Computed values

## open-framework Si (Si24), V(Si)^{0} (site 2 of 3), 60-atom supercell, elemental reference states
GGA-PBEsol results
formation energy E_f: 3.61 eV

## K2NbO6Sb [Pm, monoclinic], V(O)^{0} (site 5 of 5), 30-atom supercell, elemental reference states
GGA-PBEsol results
formation energy E_f: 3.12 eV

## CuAu-ordered AsGa2P, P(i)^{0}, 32-atom supercell, elemental reference states
LDA results
formation energy E_f: 3.18 eV

## AsCuH2O4 [Pna21, orthorhombic], V(O)^{0} (site 1 of 4), 32-atom supercell
GGA-PBE results
maximum change in position of a host atom: 1.023 angstrom

## AgCaP [P-62m, hexagonal]
GGA-PBE results
mean atomic volume: 20.2 Å³ per atom
experimental value: volume 19.93 Å³/atom (diffraction)

## MgO3Ti, As(O) in a sheet, 1/18 substitution
GGA-PBEsol results
a-axis length: 5.165 angstrom
separation of the outermost nuclei along the surface normal: 3.929 angstrom
average bond length at the dopant site (3 nearest neighbors): 2.725 angstrom
ΔA_atom/A_atom: 0.811 %

## CsCl-type MnPd (110), 17.4 Å thick layer
r²SCAN results
remark: not the ground state; doubtful: it includes the strain energy of another functional's geometry
γ_surf: 1.35 J m⁻²

## CoFe2Ni [Cm, monoclinic]
GGA-PBE results
smallest interatomic separation: 2.469 angstrom

## BiNbO4 [I41/amd, tetragonal]
WC results
reciprocal of the direction-averaged inverse hole effective mass: 0.630 m_e

## rock-salt TiN [Fm-3m], (110) surface, 9.0 Å film
GGA-PBE results
γ_surf: 2.58 J m⁻²

## Cd3Nb (111) [Pm-3m, cubic], 4.9 Å thick layer
r²SCAN results
work function Φ: 4.15 eV

## As2In5P3 (11-20) [R3m, rhombohedral], 8.4 Å thick layer
GGA-PBEsol results
⟨dNN⟩: 2.553 angstrom
slab thickness between the outermost nuclei: 7.109 angstrom
smallest interatomic separation: 2.514 angstrom

## F3Lu (11-20) [P-3m1, trigonal], 7.7 Å thick layer
GGA-PBE results
conduction band minimum below the vacuum level: 2.05 eV

## Cr3LiO8 [Pnnm, orthorhombic], V(Cr)^{0} (4-fold site), 48-atom supercell
GGA-PBEsol results
remark: not the ground state
calculated HOMO-LUMO energy gap ΔEHL: 0.000 eV

## GeMoSi3W (010) [Amm2, orthorhombic], 6.9 Å thick layer
PW91 results
remark: doubtful: it includes the strain energy of another functional's geometry
γ_surf: 1.99 J m⁻²

## AuW [Pm-3m, cubic]
RPBE results
calculated E_gap: 0.00 eV

## InP (110), 8.4 Å thick layer
HSE06@PBE results
ionization potential: 5.63 eV
experimental value: ionisation energy 5.69 eV (zincblende, (110) face, 300 K, photoemission)

## KAu5 [P6/mmm], Rb substituting for K, 1 in 6
GGA-PBE results
energy of substitution: 0.21 eV

## InGaAlP3 [P3m1], (11-20) surface, 8.0 Å film
GGA-PBEsol results
conduction band minimum below the vacuum level: 4.05 eV

## CdO3Sn [C2/m, monoclinic], V(Sn)^{0}, 30-atom supercell, elemental reference states
rSCAN results
remark: doubtful: it includes the strain energy of another functional's geometry
formation energy E_f: 10.94 eV

## MgAgLuB6 [Amm2]
PET-OMAD-S (machine-learned potential) results
K0: 159 GPa

## rutile O2Ti (100) [P42/mnm, tetragonal], 6.9 Å thick layer
MACE-MPA-0+D3(BJ) (machine-learned potential) results
γ_surf: 1.09 J m⁻²
experimental value: O2Ti (rutile, P42/mnm): mean surface energy 2.2 J/m² (calorimetry)

## GeSiO4 [P21/c], (010) surface, 6.5 Å film
vdW-DF-cx results
conduction band minimum below the vacuum level: 5.54 eV

## CdPb2S2Se (10-10) [P-3m1, trigonal], 14.2 Å thick layer
LDA results
remark: doubtful: it includes the strain energy of another functional's geometry
γ_surf: 0.62 J m⁻²